Compound, Symmetry, Case, observed, Method, Remark, Result
Li₂PdFeF₇, "Imma, no. 74", -, -, PBE+U, -, total magnetic moment per atom 0.27 μB per atom
KCuO₂, "Cmcm, no. 63", -, -, DFT (PBEsol), doubtful, "orientationally averaged electronic relative permittivity ε_r,∞ 3.975; direction-averaged n(0) 1.994"
BaSrHf₂O₆, "Imm2, no. 44", -, -, r2SCAN meta-GGA, doubtful: it includes the strain energy of another functional's geometry, E_form -3.74 eV per atom
Mg₂Cr₃O₈, "P6₃mc, no. 186", -, -, r2SCAN meta-GGA, -, total magnetic moment per atom 0.46 μB per atom
TiPt₂S₂Se₄, -, "2D form, +2% uniaxial strain along a shortest lattice vector", -, SCAN, doubtful, ionization potential (IP) 5.95 eV
Ag5CoF8, R-3m, -, -, PBE+U, -, E_form -1.48 eV per atom
Al₂AsSb, "P3m1, no. 156", "+2% uniaxial strain along [1-100], other dimensions held", -, DFT-LDA, without LO-TO splitting, highest-frequency Γ mode without LO–TO splitting 359 cm-1
Fe2CoNi, Fm-3m, -, -, r2SCAN meta-GGA, -, D(E) averaged from about 0.2 eV below to about 0.2 eV above E_F 1.255 states/eV per atom; mean magnitude of the group velocity on the Fermi surface 2.567 10⁵ m/s; spin polarisation near the Fermi level -78.47 %; largest on-site spin moment 3.034 μB
Li₈VO₆, "R3̄, no. 148", +0.75% biaxial strain in the (0001) plane, -, CHGNet 0.3.0 (machine-learned potential), -, elastic strain energy 0.492 meV/atom; mean in-plane stress (negative in compression) 1.264 GPa
AlGa₅N₆, "Cm, no. 8", -, -, GFN1-xTB (tight binding), -, Debye temperature from elastic constants 459.2 K
KBiCrO₃, "Imm2, no. 44", -, -, r2SCAN meta-GGA, -, total magnetic moment per atom 0.57 μB per atom
beta-Si₃N₄, "P6₃/m, no. 176", started as P63, "Si3N4 (cubic spinel, Fd-3m): band gap = 4.8 eV (powder, soft X-ray absorption and emission spectroscopy)", PBE0@PBE, -, calculated lowest direct band-gap energy E_dir 6.744 eV